Calculated properties

PBE gives the (010) surface of TiNbSi4 (Amm2) (7.1 Å film) a mean nearest-neighbour (NN) spacing of 2.477 angstrom, a slab thickness between the outermost nuclei of 5.853 angstrom and a smallest interatomic separation of 2.362 angstrom.
rSCAN predicts that rhombohedral AlGaSb2 (R3m) (remark: doubtful: it includes the strain energy of another functional's geometry) has an enthalpy of formation of -0.3 eV per atom.
r2SCAN+D3(BJ) predicts that tetragonal O4S3SeTh4 (I4mm) has a direction-averaged optical dielectric constant of 6.897 and a n_avg (long-wavelength limit, mean over directions) of 2.626.
r2SCAN gives rhombohedral AgCu3O2 (R-3m) a directionally averaged hole effective mass (harmonic mean) of 0.556 m_e, a Hill-averaged shear modulus GH of 9.39 GPa, a Hill-averaged Young's modulus of 27.15 GPa, a maximum zone-centre phonon frequency ω_max of the modelled cell of 638.7 cm-1, a ν_VRH of 0.447 and a polycrystalline longitudinal sound velocity of 3.870 km s⁻¹.
SevenNet-0 (machine-learned potential) predicts that cubic BaZrO3 (Pm-3m) has a volume of 15 Å3/atom. In experiments on it, the volume is 14.73 Å³/atom (diffraction).
PBE gives orthorhombic Si2TaTi(100) (Immm) (t_film = 7.1 Å) a mean nearest-neighbour (NN) spacing of 2.570 angstrom, a slab thickness between the outermost nuclei of 5.436 angstrom and a smallest interatomic separation of 2.532 angstrom.
HSE06@PBE predicts that an isolated sheet of rhombohedral GaInSSe (R3m) (1L nanosheet) has an ionization potential (IP) of 6.4 eV.
r2SCAN+rVV10 gives cubic CoLiSc2 (Fm-3m) a density of states within about 0.4 eV of the Fermi energy of 0.628 states/eV per atom.
PBE predicts that an isolated sheet of NbS4V has an a of 3.324 angstrom, a unit cell dimension b of 5.760 angstrom, a mean nearest-neighbour (NN) spacing of 2.407 angstrom, a separation of the outermost nuclei along the surface normal of 3.034 angstrom and an average distance from V to its 6 nearest neighbors of 2.396 angstrom.
LDA predicts that trigonal Cd2SeTe(11-20) (P3m1) (t_film = 6.6 Å) has a mean nearest-neighbour (NN) spacing of 2.600 angstrom, a slab thickness between the outermost nuclei of 4.922 angstrom and a smallest interatomic separation of 2.534 angstrom.
PBEsol predicts that hexagonal AgCd (P-6m2) has an a of 3.003 angstrom, a c lattice constant of 4.673 angstrom, a density of 10.02 g/cm3, a mean nearest-neighbour (NN) spacing of 2.909 angstrom and a smallest interatomic separation of 2.909 angstrom.
RPBE gives tetragonal C4Hf2NbTa(110) (P4/mmm) (t_film = 4.6 Å) a calculated electronic band gap of 0.0 eV.
PBEsol predicts that O incorporated on the C sublattice in trigonal Al2BCTi4 (P-3m1) (1 of 4 replaced) has an a of 3.070 angstrom, a c lattice constant of 13.72 angstrom, an avg. dopant–NN distance (6 neighbors) of 2.109 angstrom and a change in average atomic volume of -0.932 %.
PBEsol gives sodalite-type Al6Ca4O13 an enthalpy of formation of -3.1 eV per atom.
PBEsol gives tetragonal Bi2NbO8V (I-4m2) (remark: doubtful) a CBM effective mass of 2.27 m_e.
HSE06 gives rhombohedral GaIn2O6Sc (R3) a calculated electronic band gap of 4.0 eV.
r2SCAN gives the (001) surface of WMo2 (Cmcm) (11.1 Å film) a density of states within about 0.2 eV of the Fermi energy of 0.664 states/eV per atom.
LDA gives α-CaH2(010) (t_film = 7.1 Å) an ionization potential (IP) of 4.7 eV.
revTPSS predicts that trirutile MgO6Ta2(100) (t_film = 9.5 Å) (remark: doubtful: it includes the strain energy of another functional's geometry) has an E_surf of 1.1 J m⁻².
SevenNet-l3i5 (machine-learned potential) gives B incorporated on the C sublattice (next to 6 Hf) in rhombohedral C4Hf3Ta (R-3m) (1 of 16 replaced) a substitutional energy of 0.9 eV.
PBEsol predicts that a neutral Ag vacancy in alpha′-Ag3In (Pm-3m) (32-atom cell, In-rich) has an E_f of 0.6 eV.
PBE+D3(BJ) gives orthorhombic Sb2Se3 (Pnma) an a of 11.66 angstrom, a unit cell dimension b of 3.985 angstrom, a c lattice constant of 11.31 angstrom, a density of 6.073 g/cm3, a mean nearest-neighbour (NN) spacing of 2.686 angstrom and an average spacing between adjacent layers of 5.830 angstrom. Measurements on it find a = 11.775, b = 3.975, c = 11.626 Å (orthorhombic, 300 K, Pnma setting, powder XRD, on the paper's own axes) and a density of 5.89 g/cm³ (orthorhombic, single crystal, 293 K).
PBEsol predicts that orthorhombic AsB6P4Sb (C222) has an incompressibility of 151 GPa.
LDA predicts that a neutral Se vacancy in a sheet of Ge2SSe (32-atom cell, from the pure elements) (remark: doubtful) has an E_f of 2.0 eV.
LDA gives Sn2SiGeO8 (Immm) an incompressibility of 243 GPa.
PBEsol predicts that rhombohedral MoNW(11-20) (R3m) (t_film = 4.3 Å) has an E_surf of 3.1 J m⁻².
PBE gives the (111) surface of Cu (Fm-3m) (12.6 Å film) a density of states within about 0.2 eV of the Fermi energy of 0.319 states/eV per atom.
PBE predicts that rock-salt CHf(110) (t_film = 11.5 Å) has an E_surf of 3.6 J m⁻². As measured, CHf (phase not stated) has a mean surface energy of 1.825 J/m² (1773 K, multiphase equilibrium).
LDA gives orthorhombic IrMo4Pt3 (Pmm2) (remark: doubtful: the average over energy may be far from the value at the Fermi level itself, and can even change the other way) a density of states within about 0.4 eV of the Fermi energy of 0.614 states/eV per atom.
PET-OMat-S (machine-learned potential) gives TiSiGe (F222) an enthalpy of formation of -0.5 eV per atom.
r2SCAN predicts that cubic PY(001) (Fm-3m) (t_film = 14.0 Å) has a density of states within about 0.2 eV of the Fermi energy of 0.047 states/eV per atom.
PBEsol predicts that orthorhombic AgMgZn (Cmcm) has a density of states within about 0.4 eV of the Fermi energy of 0.279 states/eV per atom and a maximum zone-centre phonon frequency ω_max of the modelled cell of 359.1 cm-1.